DFT results

Calculations on NbO4V (I-4m2, No. 119) with GGA-PBE yield a D(E) averaged from about 0.2 eV below to about 0.2 eV above E_F of 0.541 states/eV per atom, a spin polarisation in the vicinity of the Fermi level of 89.53 % and a highest spin moment of any atom of 1.380 Bohr magnetons.

Calculations on ordered Ga0.5Al0.5P (P3m1, No. 156) with WC yield a m_e* of 0.36 mₑ.

Calculations on diindium pentatelluride (I4/m, No. 87) with PET-OMat-S+D3(BJ) (machine-learned potential) (remark: without LO-TO splitting) yield a maximum zone-center phonon frequency (no LO-TO splitting) of 187 cm-1.

Calculations on CN4Zr5 (I4/m, No. 87) with DFT-LDA yield an E_f of -2.16 eV per atom.

Calculations on Ag3Cu4Al5 (Cmm2) with EAM (force field) (remark: without LO-TO splitting) yield a maximum zone-center phonon frequency (no LO-TO splitting) of 305 cm-1.

Calculations on ordered PdGe0.5Si0.5 (P21/m, No. 11) with PET-OMat-S (machine-learned potential) (remark: without LO-TO splitting) yield a maximum zone-center phonon frequency (no LO-TO splitting) of 333 cm-1.

Calculations on CF5Y3 (P-62m, No. 189) (at 2 GPa) with r²SCAN (remark: doubtful) yield a m_e* of 0.53 mₑ.

Calculations on Al3RuTi4 (Im-3m, No. 229) with PET-OMat-S (machine-learned potential) yield a softest optical mode frequency at q = 0 (negative if unstable) of -101.6 cm-1.

With HSE06+D3(BJ)-ATM, we obtain for hexagonal zinc thioindate (P63mc, No. 186) ([1-100] axis strained uniaxially by -1%) a theoretical bandgap energy of 1.01 eV. When unstrained ZnIn2S4 (hexagonal, P63mc) is measured, the band gap is 2.4 eV (powder, UV-vis diffuse reflectance).

With GGA-PBEsol, we obtain for Au2MgSe4Sn (C2/m, No. 12) (remark: doubtful: it includes the strain energy of another functional's geometry) an E_f of -0.33 eV per atom.

With r2SCAN0, we obtain for Ru4GeSi3 (R3) (+1.2% biaxial strain in the (11-20) plane) (remark: doubtful: the step to a band edge, which was taken from another method's bands, may not hold here) a theoretical direct gap E_g,dir of 1.584 eV.

Calculations on rutile tin(IV) oxide ([001] axis strained uniaxially by -1%) with PBE0@PBE yield a theoretical direct gap E_g,dir of 3.507 eV. In the lab, SnO2 (P42/mnm) shows a band gap of 3.5 eV (n-type electrode).